DFT results

## Mg2Al2Se3S2 (P-3m1)
r2SCAN+rVV10 shifted to the HSE06 gap results
ordinary refractive index at 589 nm: 2.40
n_c(589 nm): 2.42

## BaCl2·2H2O (P2_1/c)
r2SCAN shifted to the HSE06 gap results
refractive index n at 11° from [100] (λ = 589 nm): 1.67
b-axis refractive index at 589 nm: 1.68
n(589 nm) at 32° from c: 1.70
lab value: refractive index 1.646 (monoclinic, single value)

## C22H13ClN2 (P-1)
r2SCAN+rVV10 shifted to the HSE06 gap results
n(589 nm) at 52° from c: 1.62
refractive index n at 21° from [100] (λ = 589 nm): 2.04
n(589 nm) at 38° from c: 2.79

## Nb3SIBr3Cl3 (P3m1)
r2SCAN+rVV10 shifted to the HSE06 gap results
ordinary refractive index at 589 nm: 2.38
n_c(589 nm): 2.62

## Li2Co3F8 (C2/m)
r2SCAN+U shifted to the HSE06 gap results
refractive index at 589 nm nearly normal to the bc plane: 1.47
n(589 nm) at 5° from c: 1.50
b-axis refractive index at 589 nm: 1.50

## Rb3SbSe4 (Pnma)
r2SCAN+rVV10 shifted to the HSE06 gap results
refractive index n along [100] at λ = 589 nm: 2.40
b-axis refractive index at 589 nm: 2.37
n_c(589 nm): 2.22

## PTeSe3 (P21/c)
r2SCAN+rVV10 shifted to the HSE06 gap results
refractive index at 589 nm nearly normal to the bc plane: 3.45
n(589 nm) at 7° from c: 3.68
b-axis refractive index at 589 nm: 3.69

## TlPt2S3 (R-3m)
r2SCAN shifted to the HSE06 gap + spin-orbit coupling results
ordinary refractive index at 589 nm: 4.51
n_c(589 nm): 3.99

## Mg2GaPN4 (Pmn2_1)
r2SCAN shifted to the HSE06 gap results
refractive index n along [100] at λ = 589 nm: 2.11
b-axis refractive index at 589 nm: 2.04
n_c(589 nm): 2.06

## ordered In1.5Al0.5F3 (Immm)
r2SCAN shifted to the HSE06 gap results
refractive index n along [100] at λ = 589 nm: 2.08
b-axis refractive index at 589 nm: 1.93
n_c(589 nm): 2.02

## CsCdInF6 (Imma)
r2SCAN shifted to the HSE06 gap results
refractive index n along [100] at λ = 589 nm: 1.47
b-axis refractive index at 589 nm: 1.46
n_c(589 nm): 1.47

## Ca3SbP (Cmcm)
r2SCAN+rVV10 shifted to the HSE06 gap results
refractive index n along [100] at λ = 589 nm: 3.13
b-axis refractive index at 589 nm: 3.52
n_c(589 nm): 3.37

## ruthenium(III) bromide (Pmmn)
r2SCAN+rVV10 shifted to the HSE06 gap results
refractive index n along [100] at λ = 589 nm: 3.20
b-axis refractive index at 589 nm: 2.30
n_c(589 nm): 2.27

## rutile-type magnesium hydride
r2SCAN shifted to the HSE06 gap results
ordinary refractive index at 589 nm: 1.89
n_c(589 nm): 1.90
lab value: refractive index 1.95 (alpha, rutile type, at 589.3 nm, in the basal plane, optical measurement), refractive index 1.96 (alpha, rutile type, at 589.3 nm, along c, optical measurement)

## hexagonal monocalcium aluminate
r2SCAN shifted to the HSE06 gap results
ordinary refractive index at 589 nm: 1.65
n_c(589 nm): 1.64
lab value: CaAl2O4 (P21/c): refractive index 1.643 (at 589 nm), refractive index 1.643 (at 589 nm, single value)

## NaIrF6 (R-3)
r2SCAN shifted to the HSE06 gap results
ordinary refractive index at 589 nm: 1.13
n_c(589 nm): 1.27

## CsNaYCl5 (C2/c)
r2SCAN+rVV10 shifted to the HSE06 gap results
n(589 nm) at 13° from c: 1.63
refractive index n at 29° from [100] (λ = 589 nm): 1.65
b-axis refractive index at 589 nm: 1.65

## Sr2MnAs2 (Cmc2_1)
r2SCAN+rVV10 shifted to the HSE06 gap results
refractive index n along [100] at λ = 589 nm: 3.52
b-axis refractive index at 589 nm: 3.61
n_c(589 nm): 3.68

## ScGeNbO6 (P4_2nm)
r2SCAN shifted to the HSE06 gap results
ordinary refractive index at 589 nm: 2.15
n_c(589 nm): 2.26

## CS2 (Cmce)
r2SCAN+rVV10 shifted to the HSE06 gap results
refractive index n along [100] at λ = 589 nm: 1.69
b-axis refractive index at 589 nm: 2.40
n_c(589 nm): 2.55

## C2H3N3OS (P-1)
r2SCAN+rVV10 shifted to the HSE06 gap results
refractive index n at 23° from [100] (λ = 589 nm): 1.54
index of refraction at 37° to the b-axis for a wavelength of 589 nm: 2.02
n(589 nm) at 32° from c: 2.02

## AgMn2InS4 (I-42m)
r2SCAN shifted to the HSE06 gap results
ordinary refractive index at 589 nm: 2.55
n_c(589 nm): 2.54

## Tl2CdSnSe4 (I-42m)
r2SCAN+rVV10 shifted to the HSE06 gap results
ordinary refractive index at 589 nm: 3.55
n_c(589 nm): 3.46

## Sr3Cr2ZrO9 (C2)
r2SCAN+U shifted to the HSE06 gap results
b-axis refractive index at 589 nm: 2.33
n(589 nm) at 38° from c: 2.34
refractive index n at 39° from [100] (λ = 589 nm): 2.85

## C7H8O2 (P2_1/c)
r2SCAN+rVV10 shifted to the HSE06 gap results
principal refractive index at 589 nm (axis nearly normal to the ab plane): 1.58
refractive index n at 4° from [100] (λ = 589 nm): 1.67
b-axis refractive index at 589 nm: 1.72

## C8H14CuO12 (P2_1)
r2SCAN+rVV10 shifted to the HSE06 gap results
n_c(589 nm): 1.54
refractive index n along [100] at λ = 589 nm: 1.58
b-axis refractive index at 589 nm: 1.60

## TlCrGeCl6 (P312)
r2SCAN+U+rVV10 shifted to the HSE06 gap results
ordinary refractive index at 589 nm: 2.11
n_c(589 nm): 2.07

## CaBi2(O2)(PO4)2 (Fdd2)
r2SCAN shifted to the HSE06 gap + spin-orbit coupling results
refractive index n along [100] at λ = 589 nm: 2.15
b-axis refractive index at 589 nm: 2.04
n_c(589 nm): 2.01

## Ba6RhAs2Cl3 (C2/m)
r2SCAN+rVV10 shifted to the HSE06 gap results
principal refractive index at 589 nm (axis nearly normal to the ab plane): 3.31
refractive index n at 3° from [100] (λ = 589 nm): 3.84
b-axis refractive index at 589 nm: 4.04

## Rb2AgSnBr5 (Cmc2_1)
r2SCAN+rVV10 shifted to the HSE06 gap results
refractive index n along [100] at λ = 589 nm: 2.09
b-axis refractive index at 589 nm: 2.13
n_c(589 nm): 2.04

## RbH2BrF8 (C2/m)
r2SCAN shifted to the HSE06 gap results
b-axis refractive index at 589 nm: 1.59
refractive index n at 13° from [100] (λ = 589 nm): 1.61
n(589 nm) at 26° from c: 1.63

## SrCaVF6 (P-31c)
r2SCAN+U shifted to the HSE06 gap results
ordinary refractive index at 589 nm: 1.47
n_c(589 nm): 1.45